{"compound": "InGaAlP3", "space_group": "P3m1, No. 156", "method": "DFT-PBEsol", "single-crystal elastic constant C13 [GPa]": 39.33, "single-crystal elastic constant C33 [GPa]": 165.6, "single-crystal elastic constant C44 [GPa]": 32.81, "ν_H": 0.277, "Vickers hardness predicted by an empirical model [GPa]": 6.163, "aggregate compressional wave velocity V_P [km s⁻¹]": 5.867}
{"compound": "CdZnSSe", "space_group": "P3m1, No. 156", "system": "-3.6% uniaxial strain along [0001], other dimensions held", "method": "DFT (LDA)", "mean nearest-neighbour (NN) spacing [angstrom]": 2.372, "shortest Zn nearest-neighbour distance [angstrom]": 2.264, "d_max from Zn to its first coordination shell [angstrom]": 2.416}
{"compound": "Ag2H", "space_group": "P-3m1, No. 164", "method": "DFT (LDA)", "mass density [g/cm³]": 10.29, "mean nearest-neighbour (NN) spacing [angstrom]": 2.095, "a-axis length [angstrom]": 2.889, "c-axis length [angstrom]": 4.836, "mean H-site bond distance (CN = 6) [angstrom]": 2.095}
{"compound": "CuAlCr4S8", "space_group": "F-43m, No. 216", "system": "+1.5% biaxial strain in the (001) plane, other dimensions held", "method": "DFT-r2SCAN", "largest atomic spin magnetic moment [Bohr magnetons]": 2.789, "experiment": "unstrained CuAlCr4S8 (F-43m): ordered moment 2.2 μB (for Cr, 2 K, powder neutron diffraction)"}
{"compound": "SnHfSi2O8", "space_group": "P3m1", "method": "MACE-MPA-0+D3(BJ) (machine-learned potential)", "E_form [eV atom⁻¹]": -2.52}
{"compound": "LuBiAl2O6", "space_group": "P4/mmm, No. 123", "system": "at 2.5 GPa", "method": "MACE-MPA-0+D3(BJ) (machine-learned potential)", "lowest zone-center optical phonon frequency (negative if imaginary) [cm^-1]": -257.8}
{"compound": "CoRuGeSi", "space_group": "P21, No. 4", "method": "DFT-PBE", "volume [Å^3/atom]": 13.0}
{"compound": "MoVS2Se2", "space_group": "P3m1, No. 156", "system": "+1.2% biaxial strain in the (0001) plane", "method": "PBE+D3(BJ)", "largest atomic spin magnetic moment [Bohr magnetons]": 0.742, "strain energy E_s [meV/atom]": 3.544, "average in-plane normal stress (+ tensile, − compressive) [GPa]": 2.617}
{"compound": "HgZnS2", "space_group": "P63mc, No. 186", "method": "WC", "calculated minimum direct band gap [eV]": 0.305}
{"compound": "BaSnHf2O6", "space_group": "P4/mmm, No. 123", "method": "DFT-PBEsol", "E_form [eV atom⁻¹]": -3.01}
{"compound": "In3Li5O4", "space_group": "C2/m, No. 12", "method": "vdW-DF-cx", "E_form [eV atom⁻¹]": -1.24}
{"compound": "PbSiGe2", "space_group": "R3m, No. 160", "method": "PET-OMAD-S (machine-learned potential)", "ΔE relative to the P-4m2 configuration [meV/atom]": 24.53}
{"compound": "TaNbCN", "space_group": "P3m1, No. 156", "system": "at 7.5 GPa", "method": "DFT-PBEsol", "ΔV/V [%]": -2.108}
{"compound": "tetragonal InTe", "method": "DFT-r2SCAN", "calculated minimum direct band gap [eV]": 0.250, "experiment": "band gap 0.22 eV (polycrystal, optical absorption)"}
{"compound": "SiSn", "space_group": "R-3m", "method": "GFN1-xTB (tight binding)", "bulk modulus B_0 [GPa]": 53}
{"compound": "ZrCl4", "space_group": "P2/c", "system": "-4.5% uniaxial strain along [010]", "method": "DFT-r2SCAN", "remark": "doubtful", "hole effective mass (harmonic mean over directions) [m0]": 1.697}
{"compound": "TaMoW2", "space_group": "F-43m, No. 216", "method": "DFT-r2SCAN", "volume [Å^3/atom]": 16.3}
{"compound": "Ni2InBi", "space_group": "Pmm2, No. 25", "system": "at 4 GPa", "method": "vdW-DF", "volume [Å^3/atom]": 18.6}
{"compound": "ScSbSe2Te", "system": "freestanding sheet", "method": "PET-OMat-S+D3(BJ) (machine-learned potential)", "lowest zone-center optical phonon frequency (negative if imaginary) [cm^-1]": 56.11}
{"compound": "Mg2TiGeO6", "space_group": "R3, No. 146", "system": "-2.4% biaxial strain in the (10-10) plane", "method": "PBEsol0", "calculated E_g [eV]": 5.63}
{"compound": "ZnCd2Se2Te", "space_group": "P3m1, No. 156", "method": "DFT (LDA)", "remark": "doubtful: the gap is so narrow that the bands may be inverted", "CBM effective mass [m0]": 0.03}
{"compound": "ilmenite-type LiTaO3", "space_group": "R-3, No. 148", "method": "revPBE", "volume [Å^3/atom]": 12.0, "experiment": "LiTaO3 (R3c): volume 10.56 Å³/atom (diffraction)"}
{"compound": "ZnSnPBi", "space_group": "Pmm2, No. 25", "method": "DFT-PBEsol", "volume [Å^3/atom]": 28.4}
{"compound": "GaNbO4", "space_group": "Pmc21, No. 26", "system": "+0.75% shear strain between [100] and [010]", "method": "DFT-PBEsol", "hole effective mass (harmonic mean over directions) [m0]": 3.734, "strain energy E_s [meV/atom]": 0.062, "shearing stress [GPa]": 0.262}
{"compound": "TiAl2", "space_group": "I4/mmm, No. 139", "method": "DFT-r2SCAN", "density of states N(E) averaged over approximately E_F ± 0.2 eV [states/eV per atom]": 0.476, "Fermi velocity averaged over the Fermi surface [10⁵ m/s]": 4.823}
{"compound": "TaNbRu2", "space_group": "P4/mmm, No. 123", "system": "+1.5% biaxial strain in the (100) plane", "method": "DFT-PBE", "density of states N(E) averaged over approximately E_F ± 0.2 eV [states/eV per atom]": 0.860}
{"compound": "LaTiTaO6", "space_group": "Pna21, No. 33", "method": "TPSS", "remark": "doubtful", "hole effective mass (harmonic mean over directions) [m0]": 1.974}
{"compound": "PtTe2", "system": "freestanding sheet, +1.5% uniaxial strain along a shortest lattice vector", "method": "PBE+SOC", "remark": "doubtful", "CBM effective mass [m0]": 0.21}
{"compound": "La2RuAlO6", "space_group": "P4/mmm, No. 123", "method": "SevenNet-l3i5 (machine-learned potential)", "E_form [eV atom⁻¹]": -2.61}
{"compound": "MnPbO4", "space_group": "Cmmm, No. 65", "system": "on the lattice of MnSnO4", "method": "mBJ", "largest atomic spin magnetic moment [Bohr magnetons]": 2.588}
{"compound": "cubic PbTiO3", "space_group": "Pm-3m", "method": "HSEsol", "calculated E_g [eV]": 2.60}
{"compound": "LiTi2Fe6O13", "space_group": "P1, No. 1", "method": "PBE+U", "a-axis length [angstrom]": 6.546, "b lattice parameter [angstrom]": 6.554, "c-axis length [angstrom]": 6.608}